Calculations on a Sn₂GeSi(112̄0) slab [R3m, no. 160] (8.7 Å film, hydrogen-capped) with DFT-PBE yield a surface energy relative to the bulk and H2 molecules of 0.344 J/m².
Calculations on TiHfSi₂ [P2₁/m, no. 11] with DFT-PBE yield a volume of 16 Å³ per atom.
With DFT-r2SCAN, we obtain for Al5Sb2PAs2 [Cm] a mean electron mass of 0.34 electron masses.
With HSE06@PBE, we obtain for an InYN₂(100) slab [P4/nmm, no. 129] (6.9 Å film) an ionization potential of 4.6 eV.
Calculations on a zirconium titanate(100) slab [I4̄m2, no. 119] (7.7 Å film) with DFT-PBE yield a calculated band gap of 3.1 eV. Measurements on bulk ZrTiO4 (alloy, Pbcn) find a band gap of 3.65 eV (diffuse reflectance at room temperature).
Calculations on a cubic magnesium silicide(110) slab (6.7 Å film) with SCAN yield an ionization potential of 4.2 eV.
Calculations on a 2D sheet of 3R-zinc indium sulfide (1 layer) with DFT (LDA) yield a cleavage energy of 0.6 J/m².
With DFT-PBE, we obtain for the In(Al) defect (site 1 of 3) in Al₅B₂P₇ [Cm, no. 8] (1 in 10) a calculated widest gap near the Fermi level of 0.874 eV and a calculated gap between filled and empty levels of 0.874 eV.
With DFT-HSE06, we obtain for beta-H₂CoO₂ a calculated band gap of 0.0 eV.
Calculations on a 2D sheet of Janus SnSSe [P3m1, no. 156] (1 layer) with r2SCAN+D3(BJ) (remark: doubtful) yield an electron affinity of 5.3 eV.
With DFT-PBEsol, we obtain for a LaAsTe(010) slab [Pnma, no. 62] (8.3 Å film) a surface energy of 0.9 J/m².
With DFT-PBEsol, we obtain for Sn₃TiS₄Te₂Se₂ [C2/m, no. 12] a density of states within about 0.4 eV of the Fermi level of 0.357 states/eV per atom and an energy of mixing from TiSn3S4Te4 and TiSn3S4Se4 in the C2/m structure of -5.846 meV/atom.
With PET-OMAD-S (machine-learned potential), we obtain for TiScN₂ [P3m1, no. 156] a shear modulus (Hill average) of 173.5 GPa, a Young's modulus (Hill average) of 416.8 GPa, an elastic constant C11 of 454.4 GPa, an elastic constant C12 of 107.9 GPa, an elastic constant C13 of 130.5 GPa and an elastic constant C33 of 443.5 GPa.
Calculations on PbTiBa₂O₆ [Fm3̄m, no. 225] with DFT-PBE yield a calculated widest gap near the Fermi level of 1.294 eV and a calculated gap between filled and empty levels of 1.294 eV.
With DFT-PBEsol, we obtain for a neutral Si vacancy in alpha-ThSi2-type LaSi2 [I41/amd] (30-atom cell) a density of states within about 0.4 eV of the Fermi level of 0.464 states/eV per atom.
With DFT (LDA), we obtain for vacancy-ordered double perovskite Rb2TiCl6 [Fm-3m] (remark: doubtful: it includes the strain energy of another functional's geometry) an energy of formation of -2.0 eV per atom. Measurements on Rb2TiCl6 (Fm-3m) find a formation enthalpy of -1778 kJ/mol (powder, 298.15 K, National Bureau of Standards evaluation of solution calorimetry and decomposition pressures).